Task: estimate the PBEsol result for WMo2N3 (P-6m2, hexagonal) (uniaxial strain ∥ [0001]: -1%).
Answer: density of electronic states g(E) within roughly 0.4 eV on either side of the Fermi level 0.442 states/eV per atom, strain energy 2.324 meV/atom and stress along the uniaxial loading direction (positive for tension) -6.987 GPa

Q: What does MS2 give for RuMn3O8 (Pm, monoclinic) (uniaxial strain ∥ [100]: +1.6%) (remark: not the ground state)?
A: The density of electronic states g(E) within roughly 0.4 eV on either side of the Fermi level is 0.172 states/eV per atom, the spin polarization near the Fermi level is -2.09 % and the largest on-site spin moment is 2.711 Bohr magnetons.

Q: What does PBEsol give for Ta3WMo4N4 (P4mm, tetragonal) ((001)-plane biaxial strain: +1.5%)?
A: The density of electronic states g(E) within roughly 0.4 eV on either side of the Fermi level is 0.331 states/eV per atom, the strain energy is 10.50 meV/atom and the avg. in-plane stress (+ = tension) is 9.367 GPa.

Task: estimate the TPSS result for W2SeO9 (P4/mmm, tetragonal) (remark: doubtful: the average over energy may be far from the value at the Fermi level itself, and can even change the other way).
Answer: density of electronic states g(E) within roughly 0.4 eV on either side of the Fermi level 0.309 states/eV per atom

Task: estimate the MS2 result for Hf3CN2 (P-3m1, trigonal).
Answer: density of electronic states g(E) within roughly 0.4 eV on either side of the Fermi level 0.241 states/eV per atom

Task: estimate the optB88-vdW result for HfZr5N6 (P-6m2, hexagonal).
Answer: density of electronic states g(E) within roughly 0.4 eV on either side of the Fermi level 0.266 states/eV per atom

Task: estimate the PBE result for Mn3SnC (R-3m).
Answer: density of electronic states g(E) within roughly 0.4 eV on either side of the Fermi level 0.795 states/eV per atom and largest on-site spin moment 1.534 Bohr magnetons
As measured, Mn3SnC (cubic antiperovskite, Pm-3m) has an ordered moment of 2.4 μB (powder, for Mn, neutron diffraction).

Q: What does PBEsol give for Mo3ReS8 (P-6m2, hexagonal)?
A: The density of electronic states g(E) within roughly 0.4 eV on either side of the Fermi level is 0.256 states/eV per atom.

Task: estimate the r2SCAN result for TaW5CN5 (P3m1) (on the lattice of TaNb5CN5).
Answer: density of electronic states g(E) within roughly 0.4 eV on either side of the Fermi level 0.505 states/eV per atom

Task: estimate the RPBE result for WS3 (P6/mmm, hexagonal).
Answer: density of electronic states g(E) within roughly 0.4 eV on either side of the Fermi level 0.509 states/eV per atom

Task: estimate the PBEsol result for TiNi4As2 (P42/mnm, tetragonal).
Answer: density of electronic states g(E) within roughly 0.4 eV on either side of the Fermi level 0.802 states/eV per atom

Task: estimate the PBE+D3 result for a sheet of Cl.
Answer: density of electronic states g(E) within roughly 0.4 eV on either side of the Fermi level 0.470 states/eV per atom

Q: What does PBE give for Nb2RuIrO8 (Cmmm, orthorhombic) (uniaxial strain ∥ [010]: -1.5%)?
A: The density of electronic states g(E) within roughly 0.4 eV on either side of the Fermi level is 0.473 states/eV per atom, the spin polarization near the Fermi level is -21.65 %, the largest on-site spin moment is 0.552 Bohr magnetons, the strain energy is 3.162 meV/atom and the stress along the uniaxial loading direction (positive for tension) is -5.750 GPa.

Task: estimate the LDA result for NaSbSTe (Pmm2, orthorhombic).
Answer: density of electronic states g(E) within roughly 0.4 eV on either side of the Fermi level 0.253 states/eV per atom

Q: What does PBE+rVV10L give for Hf3MoS8 (P-3m1, trigonal)?
A: The density of electronic states g(E) within roughly 0.4 eV on either side of the Fermi level is 0.254 states/eV per atom.

Task: estimate the r2SCAN+rVV10 result for Sc2Bi2AsCl (P3m1, trigonal).
Answer: density of electronic states g(E) within roughly 0.4 eV on either side of the Fermi level 0.705 states/eV per atom

Task: estimate the PBEsol result for Ni5CuSn6 (P-3m1, trigonal).
Answer: density of electronic states g(E) within roughly 0.4 eV on either side of the Fermi level 0.477 states/eV per atom, VRH shear modulus G 50.18 GPa, modulus of elasticity (Hill average) 132.4 GPa, elastic tensor component C11 168.4 GPa, elastic tensor component C12 101.4 GPa and elastic tensor component C13 94.89 GPa

Task: estimate the optB86b-vdW result for TaWN2 (Pmm2) (Pmm2 order with 33% unlike pairs).
Answer: density of electronic states g(E) within roughly 0.4 eV on either side of the Fermi level 0.378 states/eV per atom

Task: estimate the PBE result for TiRu3O8 (P2/m, monoclinic) ((001)-plane biaxial strain: -2%).
Answer: density of electronic states g(E) within roughly 0.4 eV on either side of the Fermi level 0.622 states/eV per atom

Task: estimate the LDA result for CuMnVF6 (P42nm, tetragonal).
Answer: density of electronic states g(E) within roughly 0.4 eV on either side of the Fermi level 0.542 states/eV per atom, spin polarization near the Fermi level 88.78 % and largest on-site spin moment 4.390 Bohr magnetons

Q: What does PBE give for AuLiAl4 (Cccm, orthorhombic)?
A: The density of electronic states g(E) within roughly 0.4 eV on either side of the Fermi level is 0.329 states/eV per atom.

Q: What does LDA give for LiTa2O5 (Cmcm)?
A: The density of electronic states g(E) within roughly 0.4 eV on either side of the Fermi level is 0.101 states/eV per atom.

Q: What does PBEsol give for Ti2TaNbB8 (Pmmm, orthorhombic)?
A: The density of electronic states g(E) within roughly 0.4 eV on either side of the Fermi level is 0.248 states/eV per atom.

Task: estimate the r2SCAN+D3(BJ) result for Mo2Re2SSe7 (P3m1, trigonal) (under 6 GPa).
Answer: density of electronic states g(E) within roughly 0.4 eV on either side of the Fermi level 0.511 states/eV per atom

Q: What does r2SCAN+rVV10 give for TaWMo2Se8 (Cm, monoclinic) (remark: doubtful)?
A: The density of electronic states g(E) within roughly 0.4 eV on either side of the Fermi level is 0.250 states/eV per atom.

Q: What does r2SCAN give for HfNbTi2O8 (Pmmm) (-3.6% biaxial strain in the (001) plane)?
A: The density of electronic states g(E) within roughly 0.4 eV on either side of the Fermi level is 0.329 states/eV per atom, the strain energy is 62.02 meV/atom and the avg. in-plane stress (+ = tension) is -25.86 GPa.

Task: estimate the LDA result for InB5N6 (P-6m2) (remark: doubtful).
Answer: density of electronic states g(E) within roughly 0.4 eV on either side of the Fermi level 0.089 states/eV per atom

Q: What does LDA give for Nb2W2Se7Te (Cm, monoclinic) ((100)-plane biaxial strain: -1.5%) (remark: doubtful)?
A: The density of electronic states g(E) within roughly 0.4 eV on either side of the Fermi level is 0.491 states/eV per atom.

Task: estimate the PBEsol result for Na2NiCl4 (I41/amd, tetragonal) (remark: doubtful: the average over energy may be far from the value at the Fermi level itself, and can even change the other way).
Answer: density of electronic states g(E) within roughly 0.4 eV on either side of the Fermi level 0.536 states/eV per atom

Task: estimate the LDA result for CoHg3O4 (Cm, monoclinic).
Answer: density of electronic states g(E) within roughly 0.4 eV on either side of the Fermi level 0.401 states/eV per atom and largest on-site spin moment 1.625 Bohr magnetons

Task: estimate the MS2 result for Pt6Li6Zn2SnGe (Fmm2).
Answer: density of electronic states g(E) within roughly 0.4 eV on either side of the Fermi level 0.388 states/eV per atom

Q: What does r2SCAN give for Ta9Co2S6 (P-62m, hexagonal)?
A: The density of electronic states g(E) within roughly 0.4 eV on either side of the Fermi level is 0.481 states/eV per atom.